Simulation summary

Ag₃Pd₂Mg₃ (P6̄2m, hexagonal) by optB88-vdW → density of states within about 0.2 eV of the Fermi level 0.336 states/eV per atom
CaSb₃ (C2/m, monoclinic), neutral antimony vacancy defect (5-fold site), Sb-rich case, periodic cell with 32 atoms by rMS-RPBEl (remark: doubtful: it includes the strain energy of another functional's geometry) → formation energy 0.74 eV
Ag₄Pd₄Mg (I4/mmm, tetragonal) by BEEF-vdW → formation energy -0.20 eV per atom
lead monotelluride (P6₃/mmc, hexagonal) by HISS → calculated band gap 0.53 eV [measured: PbTe (rock salt, Fm-3m): band gap 0.19 eV (4 K, earlier experiment)]
PdNbTiHf (P4mm, tetragonal), (110) slab, 6.9 Å slab by MVS → work function 4.23 eV
ZrCo₂Si₂ (I4/mmm, tetragonal), platinum-on-cobalt substitution, 1 out of 10 by HSEsol → density of states within about 0.4 eV of the Fermi level 0.303 states/eV per atom
Al₂ZnW (I4̄m2, tetragonal), (100) slab, 5.5 Å slab by SCAN+rVV10 → calculated band gap 0.00 eV
RuFeAl2 (Fm-3m), (110) surface, 6.2 Å film by r²SCAN → work function 4.79 eV
orthorhombic lanthanum iron oxide (Pnma, orthorhombic), barium-on-lanthanum substitution, 1 out of 8 by PBEsol → density of states within about 0.4 eV of the Fermi level 0.499 states/eV per atom, spin polarisation near the Fermi level -62.83 %, net spin moment of the cell 23.39 μB, largest spin moment on one atom 2.499 μB
BaCrP2O7 (P-1), neutral Ba interstitial, 44-atom cell, from the pure elements by HSE06 → formation energy 3.24 eV
Nb₃TiC₂N₂ (R3m, rhombohedral), neutral interstitial hydrogen atom, 32-atom cell, μi = μi(pure element) by PBEsol → formation energy 1.50 eV
anatase (titanium(IV) oxide), palladium-on-titanium substitution, Pd doping level: 25% by HISS → calculated widest gap near the Fermi level 3.627 eV, calculated gap between filled and empty levels 3.627 eV [measured: undoped TiO2 (anatase, I41/amd): band gap 3.2 eV (bulk value)]
NbTi₂ZrN₄ (P4mm, tetragonal), hafnium-on-titanium substitution (site 1 of 2), 1 out of 8 by HSE06 → substitution energy 0.15 eV
BiPtCa₄O (I4mm, tetragonal), chlorine-on-oxygen substitution, 1 out of 5 by HSE03 → density of states within about 0.4 eV of the Fermi level 0.295 states/eV per atom
CrNaK₂H₆ (Fm3̄m, cubic), (110) slab, 11.4 Å slab by GAM → electron affinity 2.53 eV
neodymium oxysulphide (P3̄m1, trigonal), (112̄0) slab, 3.9 Å slab by PBEsol → mean distance to the nearest neighbour 2.274 Å, distance between the film's outermost nuclei 2.036 Å, shortest distance between two atoms 2.142 Å
Zn₂MgF₆ (P3̄1m, trigonal), (101̄0) slab, 4.4 Å slab by HSE06 → calculated band gap 6.49 eV
Cd₅Se₃Te₂ (Cm, monoclinic), phosphorus-on-tellurium substitution (site 1 of 2), 1 out of 6 by r²SCAN → substitution energy 1.56 eV
ZnHf₂Si (P2₁/m, monoclinic), (010) slab, 9.2 Å slab by PBEsol → surface energy 2.27 J/m²
SnNiPdTi (F4̄3m, cubic), (110) slab, 11.0 Å slab by WC (remark: doubtful: it includes the strain energy of another functional's geometry) → surface energy 1.59 J/m²
Y₆SiS₅ (C2/m, monoclinic), bismuth-on-yttrium substitution (site 1 of 2), 1 out of 18 by optPBE-vdW → density of states within about 0.4 eV of the Fermi level 0.352 states/eV per atom
Ga₂Pt₂YSr (C2/m, monoclinic), neutral platinum vacancy defect, cell size N_atoms = 24 by OFR2 → density of states within about 0.4 eV of the Fermi level 0.622 states/eV per atom
Bi₃Ag₄SbO₄S₄ (I4mm, tetragonal) by SevenNet-l3i5+D3(BJ) (machine-learned potential) → volume 17.2 Å³ per atom
CaWO4 (I41/a), Hf substituting for Ca, 10% Hf by HSE06 (remark: doubtful: differences from other cells or methods may come from unequal k-meshes, smearings or other settings) → largest spin moment on one atom 0.195 μB